Volume, by material and method

C5H8ClN3 (C2/m): expt.: 9.72 Å³/atom (100 K, diffraction) | calculated: r2SCAN+rVV10 9.39 Å³/atom
Ca2Ta2O6F (Fd-3m): expt.: 12.86 Å³/atom (diffraction) | calculated: r2SCAN+rVV10 12.41 Å³/atom; DFT (PBEsol) 12.3 Å³/atom; r2SCAN meta-GGA 12.54 Å³/atom
Sr3Ge2N2 (P21/m): expt.: 22.34 Å³/atom (diffraction) | calculated: DFT (PBEsol) 21.69 Å³/atom; r2SCAN meta-GGA 22.34 Å³/atom; r2SCAN+rVV10 22.04 Å³/atom; DFT (PBE) 22.69 Å³/atom
MgNb2O6 (Pbcn): expt.: 11.31 Å³/atom (diffraction) | calculated: PBE0 11.3 Å³/atom; HSE06 hybrid DFT 11.3 Å³/atom; DFT (PBE) 11.68 Å³/atom; DFT (PBEsol) 11.27 Å³/atom; r2SCAN meta-GGA 11.35 Å³/atom
NaCoPO4 (P21/c): expt.: 13.75 Å³/atom (150 K, diffraction) | calculated: r2SCAN+U 13.81 Å³/atom
Mo4P3 (Pnma): expt.: 14.33 Å³/atom (diffraction) | calculated: r2SCAN meta-GGA 14.36 Å³/atom
cubic Laves phase HoIr2: expt.: 17.51 Å³/atom (diffraction); 17.60 Å³/atom (diffraction) | calculated: PBE0 17.52 Å³/atom; optB86b-vdW 17.66 Å³/atom; r2SCAN meta-GGA 17.63 Å³/atom; DFT (PBEsol) 17.35 Å³/atom; DFT (PBE) 17.99 Å³/atom
C6H11N2O4P (C2221): expt.: 9.71 Å³/atom (293 K, diffraction) | calculated: r2SCAN+rVV10 8.89 Å³/atom
cuprite-type Ag2O: expt.: 17.50 Å³/atom (diffraction); 17.98 Å³/atom (diffraction) | calculated: DFT-LDA 16.64 Å³/atom; DFT (PBE) 18.77 Å³/atom; DFT (PBEsol) 17.31 Å³/atom; r2SCAN meta-GGA 17.91 Å³/atom; MACE-MPA-0 (machine-learned potential) 18.82 Å³/atom
C2H4N3O4PZn (Pca21): expt.: 10.77 Å³/atom (296 K, diffraction) | calculated: r2SCAN+rVV10 10.41 Å³/atom
CrHP2O7·7H2O (P-1): expt.: 8.91 Å³/atom (diffraction) | calculated: r2SCAN+U+rVV10 8.51 Å³/atom
Ho2Ru2O7 (Fd-3m): expt.: 11.85 Å³/atom (diffraction) | calculated: r2SCAN meta-GGA 11.74 Å³/atom